1. 2H-tantalum disulfide in P6_3/mmc, 2D sheet, 5L: PBE+D3(BJ) E_vac − EF 5.9 eV [observed: TaS2 (P63/mmc): work function = 5.6 eV]